DFT results

Ga4TeSe2S [P3m1], neutral Ga on the S site (GaS), 32-atom cell | DFT-LDA (remark: doubtful) | total spin moment per cell: 0.496 μB | largest local magnetic moment (spin contribution): 0.100 μB
LiF (lithium fluoride) [Fm-3m], (110) slab, 10.1 Å film | HSE06@PBE | ionisation energy: 8.95 eV; vs lab value: LiF (Fm-3m): ionisation energy = 12 eV (photoemission threshold, Eg + Ea)
SnGeN2 [Ima2] | HSE06+D3(BJ) | theoretical electronic band gap: 1.12 eV
WTiTe4, sheet | WC | ΔEf: -0.27 eV atom⁻¹
VSnS2Se2 [Pm], free-standing 2D crystal, 2 layers | PBE+D3(BJ) (remark: doubtful) | largest local magnetic moment (spin contribution): 0.925 μB
YScTa2O8 [P2] | WC (remark: doubtful) | orientationally averaged effective hole mass (harmonic average): 2.726 m_e
AlSb [F-43m], (110) surface, 17.4 Å film | PBE+D3(BJ) (remark: doubtful: it includes the strain energy of another functional's geometry) | surface energy: 0.79 J/m²
GaAl3N4 [P-43m], Si substituting for Al, 1 in 12 | PET-OMat-S+D3(BJ) (machine-learned potential) | ΔE_sub: 0.63 eV
Si3C2Ge [C222_1] | PET-OMat-S (machine-learned potential) (remark: without LO-TO splitting) | highest optical phonon frequency at Γ: 710 1/cm
ZrGeO4 [I-4m2], (100) surface, 5.7 Å film | GGA-PBEsol | surface energy: 0.84 J/m²
sphalerite zinc telluride | MACE-MPA-0 (machine-learned potential) | vL (polycrystal): 3.702 km/s | transverse acoustic velocity vT in polycrystalline form: 1.955 km/s | Debye temperature from elastic constants: 209.7 K; vs lab value: longitudinal speed of sound = 3.8 km/s (298 K), Debye temperature = 223 K
Sb2SeTe2 [R-3m], free-standing 2D crystal, 1 layer | r2SCAN+D4 | theoretical Eg^dir: 1.010 eV; vs lab value: bulk Sb2SeTe2 (alloy, R-3m): band gap = 0.24 eV (300 K, infrared transmission)
GaAl5PAs5 [Pm] | GGA-PBE | a-axis length: 6.976 Å | unit-cell edge length b: 4.029 Å | lattice constant c: 9.864 Å
NbN [I41md], (110) surface, 5.1 Å film | r²SCAN | theoretical Eg^dir: 0.394 eV
YGa3O6 [R3] | r²SCAN | theoretical electronic band gap: 3.61 eV
Nb6CN2 [P312] | GGA-PBE | volume per atom: 13.9 Å^3/atom
GeSiO4(110) slab [C222_1], 15.0 Å film | HSE06@PBE | theoretical electronic band gap: 5.89 eV
WMo5(100) slab [P2/m], 10.9 Å film | MACE-MPA-0 (machine-learned potential) | surface energy: 3.25 J/m²
KFe2As2(101) slab [I4/mmm], 7.2 Å film | GGA-PBE | surface energy: 0.81 J/m²
SiO2 (silica) [P6_322], neutral vacancy on the Si sublattice (VSi), 36-atom cell | GGA-PBE | theoretical width of the largest electronic gap close to EF: 4.396 eV | theoretical HOMO-LUMO energy gap ΔEHL: 0.162 eV; vs lab value: undoped SiO2 (amorphous, fused silica): band gap = 9.0 eV (298 K)
γ-molybdenum monocarbide(11-20) slab [P-6m2], 4.3 Å film | GGA-PBEsol | WF: 4.30 eV; vs lab value: MoC (phase not stated): work function = 3.8 eV
Si4Ge3C [P3m1] | rSCAN | DOS near EF (about ±0.4 eV): 0.103 states/eV per atom
ScAlO3 (scandium aluminate) [C2/m], (100) slab, 10.6 Å film | GGA-PBEsol | electron affinity χ: 4.54 eV
Sb2SSeTe [R3m], sheet, 2 layers | PBE+D3 (remark: doubtful) | electron affinity χ: 5.67 eV